DFT results

* Ni3AgAu2In6 (R-3), (0001) plane strained biaxially by +4.5%: HSE12 average DOS within approximately ±0.4 eV of the Fermi level 0.357 states/eV per atom, strain energy 35.20 meV atom⁻¹, direction-averaged in-plane stress σ_ip (positive for tension) 5.682 GPa
* TiNi2 (Fd-3m), -1.6% strain applied along the [001] axis: PET-OMAD-S (machine-learned potential) strain energy 1.814 meV atom⁻¹, uniaxial stress (tension positive) -2.954 GPa
* Co (Pm-3n): AM05 calculated E_g 0.00 eV; vs expt.: Co (P63/mmc): band gap = 0 eV (a metal, no gap)
* CdHgZn2Te4 (I-4): DFT (LDA) volume per atom 30.3 Å³ per atom
* Cd5Hg3S8 (P3m1), (0001) plane strained biaxially by -2%: DFT-r2SCAN lowest zone-center optical phonon frequency (negative if imaginary) 15.15 1/cm
* Hf2SiPTe2 (P-4m2): rev-vdW-DF2 average DOS within approximately ±0.2 eV of the Fermi level 0.220 states/eV per atom, Hill-averaged shear modulus G_H 37.41 GPa, VRH-averaged elastic modulus E 90.98 GPa, stiffness matrix element C11 168.8 GPa, stiffness matrix element C12 31.94 GPa, stiffness matrix element C13 26.25 GPa
* CrAu4 (I4/m): DFT-HSE06 (remark: not the ground state) total magnetic moment per atom 0.87 Bohr magnetons per atom
* Ti2AlC (R-3m), (11-20) plane strained biaxially by -1.5%: DFT-r2SCAN lowest zone-center optical phonon frequency (negative if imaginary) 191.2 1/cm
* SrMg3Ag2 (P6/mmm): DFT-r2SCAN bulk resistivity × MFP, c direction 9.452 10⁻¹⁶ Ω m²
* ZnCdSn2P2As2 (C2): rSCAN calculated E_g 0.49 eV
* TlSbF6 (C2/m), -1% biaxial strain in the (001) plane: sX-LDA calculated E_g 4.84 eV
* MgCd3SeTe3 (Amm2): DFT-r2SCAN effective mass of electrons 0.12 m0